DFT results

Within r2SCAN, ruthenium monoaluminide (RuAl) [R-3m] is found to have an atomic volume of 13 Å³/atom. When RuAl (Pm-3m) is measured, the volume is 13.39 Å³/atom (diffraction).

Within HSE06, the Mn-Pt-Cu compound MnPtCu2 [I4/mmm] (uniaxial strain ∥ [110]: +4.5%) is found to have a magnetic moment per atom of 1.1 μB per atom.

NaScO2 [P63/mmc] was studied in DD-RSH-CAM, where its computed electronic band gap equals 7.6 eV.

Within r2SCAN+rVV10, In2Ga2Al3P7 [R3m] (remark: doubtful: it includes the strain energy of another functional's geometry) is found to have a formation energy from the elements of -0.5 eV per atom.

Within rMS-RPBEl, V4NiPd [Cmmm] (+1.5% biaxial strain in the (001) plane) is found to have a density of states N(E) averaged over approximately E_F ± 0.2 eV of 1.046 states/eV per atom.

Within MS-PBEl, fluorite-type LaH2 [Fm-3m] (+1% biaxial strain in the (110) plane) is found to have an atomic volume of 15 Å³/atom. Experiment gives unstrained LaH2 (Fm-3m) a volume of 15.00 Å³/atom (diffraction).

the V-Co-Al compound VCo3Al2 [P4/mmm] was studied in HSE06 (remark: doubtful: the cell isn't fully relaxed), where its density of states N(E) averaged over approximately E_F ± 0.4 eV equals 0.353 states/eV per atom, its spin polarization P close to the Fermi level equals 36.69 % and its maximum local spin moment equals 1.514 μ_B.

SrOF [C2/m] (on the lattice of CaOF) was studied in r2SCAN+D3(BJ), where its static k value equals 5.

Within r2SCAN-L, the Ta-W compound Ta5W [P-1] is found to have a density of states N(E) averaged over approximately E_F ± 0.4 eV of 1.116 states/eV per atom.

the Ba-La-Zn compound BaLa3Zn2 [P4mm] was studied in PBEsol, where its minimum optical phonon frequency ω_min at the Γ point (imaginary modes negative) equals 34.97 cm⁻¹.

SnSi5 [Imm2] was studied in r2SCAN, where its computed lowest direct band-gap energy E_dir equals 0.777 eV.

Within r2SCAN-L, the Zr-Rh-Cu compound ZrRh2Cu [Fm-3m] is found to have a computed electronic band gap of 0.0 eV.

mercury thallium lead chloride (HgTl2PbCl4) [C2/m] was studied in optB88-vdW, where its computed electronic band gap equals 2.0 eV.

Zn2OS [I-42d] was studied in BEEF-vdW, where its hole effective mass (harmonic mean over directions) equals 0.439 m0.

Within HSEsol, the Ta-V-Mo-Ru compound TaVMoRu [P4mm] is found to have an atomic volume of 15 Å³/atom.

Within SCAN+rVV10, AlGaTeSSe [P1] is found to have a formation energy from the elements of -0.7 eV per atom.

Sr4YSc7O16 [Pm] (at 2 GPa) was studied in PBEsol, where its static k value equals 19.

the Ta-Ru compound TaRu3 [P6_3/mmc] was studied in HSE06 (remark: without LO-TO splitting), where its highest Γ-point phonon frequency equals 241 cm⁻¹.

Within r2SCAN+rVV10, HfTeH2 [R-3m] is found to have a formation energy from the elements of -0.6 eV per atom.

trinickel carbide (Ni3C) [R-3c] (uniaxial strain ∥ [11-20]: -1%) was studied in MACE-MPA-0 (machine-learned potential), where its atomic volume equals 10 Å³/atom.

Within r2SCAN+D3(BJ), SiTe [Cmc21] (-2% biaxial strain in the (010) plane) is found to have an elastic strain energy of 7.560 meV atom⁻¹ and a mean biaxial stress (tension positive) of -2.173 GPa.

ordered Ba0.25Sr0.25Ca0.5S2 [P2] was studied in SOGGA, where its hole effective mass (harmonic mean over directions) equals 0.604 m0, its polycrystalline shear modulus in the Voigt-Reuss-Hill approximation equals 17.22 GPa, its modulus of elasticity (Hill average) equals 45.85 GPa, its maximum phonon frequency at Γ (simulation cell) equals 457.3 cm⁻¹, its ν_VRH equals 0.331 and its longitudinal sound speed in the polycrystalline material equals 4.619 km/s.

scandium gallium nitride (Sc5GaN6) [Pmmm] was studied in AM05 (remark: doubtful: it includes the strain energy of another functional's geometry), where its formation energy from the elements equals -1.8 eV per atom.

Within WC, the Sc-Pd-Ag compound ScPdAg [P6_3/mmc] is found to have a computed electronic band gap of 0.0 eV.